| formula | space group | system | theory | remark | result | expt. |
|---|---|---|---|---|---|---|
| Ga3 Pd1 Sr1 | I4mm | using the SrPdAl₃ cell parameters | r2SCAN | - | room-temperature resistivity 18 μΩ·cm | - |
| Mg1 Rh1 Zr2 | P4mm | +1.5% uniaxial deformation along [110] | PBEsol | without LO-TO splitting | highest Γ-point phonon frequency 284 cm⁻¹ | - |
| Fe1 Ni1 P1 | P6̄2m | - | PBEsol | - | mean atomic volume 11 Å³/atom | - |
| ordered NiIn₀.₂₅Al₀.₇₅ | P4/mmm | - | PBEsol | - | K0 161 GPa | - |
| ordered GeS₀.₅Se₁.₂₅Te₀.₂₅ | P3m1 | - | r²SCAN+D3(BJ) | - | wavenumber of the lowest-lying optical phonon at the Brillouin zone centre (negative if imaginary) 13.92 cm⁻¹ | - |
| CaNi3ZnAl | P2/m | -1.5% uniaxial strain along [100] | PET-OMat-S (machine-learned potential) | - | mean atomic volume 15 Å³/atom | - |
| Ba1 Ga2 In2 | I4/mmm | at 2 GPa | AM05 | - | mean atomic volume 24 Å³/atom | - |
| As1 Cl1 Mg4 Se2 | I4/mmm | - | r2SCAN | - | CBM effective mass 0.32 m0 | - |
| Br5 In2 K3 | I4/mmm | - | PBEsol | - | mean atomic volume 35 Å³/atom | - |
| MnP-type NiSi | Pnma | -2% uniaxial deformation along [100] | HSE06 | - | mean atomic volume 12 Å³/atom | unstrained NiSi (Pnma): volume 12.10 Å³/atom (diffraction) |
| Cu1 Ga1 Y2 | Fm3̄m | - | LDA | without LO-TO splitting | highest Γ-point phonon frequency 168 cm⁻¹ | - |
| Sr2AgSb | R-3m | - | HSE06 | - | formation enthalpy -0.8 eV/atom | - |